[HSE06@PBE] InAlN2 (P3m1), under biaxial strain of +2% in the (10-10) plane: calculated direct band gap = 1.763 eV [measured: Al0.5In0.5N (alloy, wurtzite, P63mc): optical gap = 2.56 eV (film, sputtered on sapphire, degenerate n-type 10^20-10^21 cm-3, Burstein-Moss shifted)]
[PBE0] BaSrTi2O6 (R3m), under biaxial strain of +1.5% in the (0001) plane: calculated direct band gap = 4.377 eV [measured: BaSrTi2O6 (alloy, Pm-3m): smallest direct gap = 3.96 eV (film, optical transmittance)]
[HSE06] HgZn3S3Se (P3m1): calculated direct band gap = 1.975 eV
[PBE] BiIn3O6 (R3), +3% strain along the [11-20] axis, no transverse cell relaxation: calculated direct band gap = 2.235 eV